compound	symmetry	case	experiment	functional	remark	result
NbScCa2O6	P4/mmm, No. 123	-	-	HSE	-	calculated band gap 2.60 eV
hafnium silicate (HfSiO4)	Cmmm, No. 65	-	-	r²SCAN	-	hole mass (harmonic mean over directions) 1.656 m_e
wurtzite zinc telluride	P6_3mc, No. 186	-0.8% isotropic strain within the (10-10) plane	unstrained ZnTe (F-43m): electron mass 0.13 m_e	HSE	-	electron effective mass 0.12 electron masses
CAsF5N2OSe2	P21/c	-	-	HSE06+D3	-	mean distance from the Se site to its 2 nearest neighbours 1.785 Å
Co3Fe2Mn	C2/m, No. 12	-	-	PBEsol+DMFT	-	calculated band gap 0.00 eV
Ga2GeN	P6_3/mmc, No. 194	-	-	BEEF-vdW	-	density of states within about 0.2 eV of the Fermi level 0.360 states/eV per atom
Ga5InB2P8	R3m, No. 160	[0001] axis strained uniaxially by -0.8%	-	r²SCAN	-	energy relative to the unstrained cell 0.797 meV/atom; uniaxial stress, positive in tension -1.668 GPa
Co3Ge2S2	R-3m, No. 166	+6.75% [0001]/[1-100] shear strain	-	DFT-LDA	-	magnetic moment 0.06 μB per atom
SnCd3Se4	I-42m, No. 121	-	-	r²SCAN	-	formation energy -0.57 eV per atom
Al3Mn4Ta	P4/mmm, No. 123	-	-	PBEsol+DMFT	-	largest lasting moment of a d shell in the paramagnet 2.578 μB; largest instantaneous moment of a d shell 2.962 μB
SnPb5S3Te3	P3m1, No. 156	-	-	r²SCAN	-	density 7.497 g/cm³; mean distance to the nearest neighbour 3.087 Å; lattice constant a 4.403 Å; lattice constant c 21.55 Å; mean distance from the Sn site to its 6 nearest neighbours 3.059 Å
PtPdGeSi	P4mm	-	-	DFT-LDA	-	volume 14.7 Å³ per atom
SnC2Si13	P-42m	-	-	HSE	-	calculated band gap 0.00 eV
Zr2Cr2CN3	Imm2	-	-	r²SCAN	-	magnetic moment 0.32 μB per atom
ilmenite zinc metastannate	-	[0001] axis strained uniaxially by -2%	-	PBEsol+D3	-	electron effective mass 0.18 electron masses
A15 InNb3	-	-	-	MS0	-	density of states within about 0.2 eV of the Fermi level 1.441 states/eV per atom
Nb6Ta	I4/mmm, No. 139	-	-	r²SCAN	-	density of states within about 0.2 eV of the Fermi level 1.473 states/eV per atom; shear modulus (Hill average) 30.97 GPa; Young's modulus (Hill average) 87.83 GPa; elastic constant C11 256.6 GPa; elastic constant C12 138.3 GPa; elastic constant C13 140.0 GPa
ScO2	C2/m	+2.4% biaxial strain in the (001) plane, other dimensions held	-	HSE12	doubtful: the k-points may have missed a band edge, or a crossing of bands	electron effective mass 1.36 electron masses
Al4MgLi	F-43m, No. 216	-	-	GGA-PBEsol	doubtful	density of states within about 0.2 eV of the Fermi level 0.567 states/eV per atom
Au2AgK2FrP2	C2/m, No. 12	-	-	GGA-PBEsol	-	formation energy -0.43 eV per atom
MgCaRb2Sb2	P-4m2, No. 115	[001] axis strained uniaxially by +1%	-	SCAN0	-	volume 37.1 Å³ per atom
Pd8Fe	I4/mmm, No. 139	alternating spin-up and spin-down (101) planes	-	r²SCAN	-	magnetic moment 0.00 μB per atom
K2AcBiSe4	P2/m	-	-	PET-MAD-S 1.6 (machine-learned potential)	without LO-TO splitting	highest zone-center phonon 153 cm⁻¹
WC2	R-3m, No. 166	-	-	HSE	-	density of states within about 0.2 eV of the Fermi level 0.219 states/eV per atom; mean Fermi velocity 10.79 10⁵ m/s; shear modulus (Hill average) 180.4 GPa; Young's modulus (Hill average) 472.8 GPa; elastic constant C11 837.0 GPa; elastic constant C12 165.2 GPa
titanium(III) sulfide (Ti2S3)	R-3, No. 148	+3% uniaxial deformation along [11-20], cell otherwise fixed	-	r²SCAN	-	density of states within about 0.2 eV of the Fermi level 0.631 states/eV per atom; energy relative to the unstrained cell 7.622 meV/atom; uniaxial stress, positive in tension 4.405 GPa
orthorhombic copper germanate	Pmma, No. 51	+4.5% [001]/[100] shear strain	unstrained CuGeO3 (orthorhombic chain germanate, Pmma): band gap 3.5 eV (optical absorption)	HSE06+D3(BJ)	-	calculated band gap 3.34 eV
δ-SnAu	-	+2% isotropic strain within the (0001) plane	-	LAK	-	density of states within about 0.2 eV of the Fermi level 0.338 states/eV per atom; mean Fermi velocity 11.64 10⁵ m/s; energy relative to the unstrained cell 5.307 meV/atom; mean in-plane stress, positive in tension 1.699 GPa
Ni2VSi3	R3m, No. 160	-	-	r²SCAN	-	density of states within about 0.2 eV of the Fermi level 0.555 states/eV per atom
MgBeO2	I-42d, No. 122	-	-	GGA-PBEsol	-	hole mass (harmonic mean over directions) 1.047 m_e
Sn2Au3Co3	Pm, No. 6	+2% uniaxial deformation along [010], cell otherwise fixed	-	HSE	-	calculated band gap 0.00 eV
CdIn6Ba2	P-3m1, No. 164	-	-	GGA-PBEsol	-	formation energy -0.39 eV per atom
2H-WSe2	P63/mmc	+2.25% shear strain between [11-20] and [1-100]	WSe2 (monolayer, P63/mmc): hole mass 0.45 m_e (monolayer, temperature dependence of Shubnikov-de Haas oscillation amplitude)	r²SCAN	-	hole mass (harmonic mean over directions) 0.842 m_e